{"compound": "NiCrO3", "space_group": "P-1", "method": "r2SCAN+U", "cell volume per atom [Å³ per atom]": 10}
{"compound": "LaBr", "space_group": "Fm-3m", "method": "PBE", "cell volume per atom [Å³ per atom]": 29}
{"compound": "merwinite (tricalcium magnesium disilicate)", "method": "r2SCAN", "cell volume per atom [Å³ per atom]": 12, "experiment": "volume 11.68 Å³/atom (diffraction)"}
{"compound": "Eu3AsCl3", "space_group": "Pm-3m", "method": "r2SCAN+rVV10", "cell volume per atom [Å³ per atom]": 29}
{"compound": "Rb2GeBr6", "space_group": "Fm-3m", "method": "rev-vdW-DF2", "cell volume per atom [Å³ per atom]": 32}
{"compound": "KNaCu2O4", "space_group": "Pmmn", "method": "r2SCAN+rVV10", "cell volume per atom [Å³ per atom]": 14}
{"compound": "KCaAu2Sb2", "space_group": "P-3m1", "method": "r2SCAN+rVV10", "cell volume per atom [Å³ per atom]": 28}
{"compound": "BaCdAu2(CN)6", "space_group": "P1", "method": "r2SCAN", "cell volume per atom [Å³ per atom]": 20}
{"compound": "vacancy-ordered double perovskite cesium hexachloromolybdate(IV)", "space_group": "Fm-3m", "method": "r2SCAN+U", "cell volume per atom [Å³ per atom]": 31, "experiment": "volume 29.58 Å³/atom (293 K, diffraction)"}
{"compound": "Mo2SbS2", "space_group": "P21/m", "method": "PBE", "cell volume per atom [Å³ per atom]": 19, "experiment": "volume 18.68 Å³/atom (diffraction)"}
{"compound": "CaCu2SiS4", "space_group": "Pmn21", "method": "r2SCAN", "cell volume per atom [Å³ per atom]": 20}
{"compound": "MoFeSi", "space_group": "Pnma", "method": "r2SCAN", "cell volume per atom [Å³ per atom]": 13}
{"compound": "LuTaC2", "space_group": "R-3m", "method": "r2SCAN", "cell volume per atom [Å³ per atom]": 12}
{"compound": "CoUO3", "space_group": "Pnma", "method": "r2SCAN+U", "cell volume per atom [Å³ per atom]": 12}
{"compound": "KRu4P4", "space_group": "Cmmm", "system": "no spin", "method": "r2SCAN+rVV10", "cell volume per atom [Å³ per atom]": 22}
{"compound": "K2Be(CO3)2", "space_group": "C2/c", "method": "r2SCAN+rVV10", "cell volume per atom [Å³ per atom]": 14}
{"compound": "KAs4O6(N3)", "space_group": "P6/mmm", "method": "r2SCAN+rVV10", "cell volume per atom [Å³ per atom]": 16}
{"compound": "Ba2VO4", "space_group": "I4/mmm", "method": "PBE+U", "cell volume per atom [Å³ per atom]": 16}
{"compound": "ZrMo2Be2", "space_group": "P4/mbm", "method": "r2SCAN", "cell volume per atom [Å³ per atom]": 14}
{"compound": "La2ZnPtO6", "space_group": "R-3", "method": "HSE06", "cell volume per atom [Å³ per atom]": 12}
{"compound": "cubic Sr2Si", "space_group": "Fm-3m", "method": "r2SCAN", "cell volume per atom [Å³ per atom]": 37, "experiment": "Sr2Si (Pnma): volume 33.35 Å³/atom (diffraction)"}
{"compound": "Zr4SiTe2Cl2", "space_group": "I4/mmm", "method": "r2SCAN+rVV10", "cell volume per atom [Å³ per atom]": 24}
{"compound": "Th2Ni3IrGe4", "space_group": "P4mm", "method": "r2SCAN", "cell volume per atom [Å³ per atom]": 17}
{"compound": "CsMnCl4", "space_group": "R-3", "method": "r2SCAN+U+rVV10", "cell volume per atom [Å³ per atom]": 29}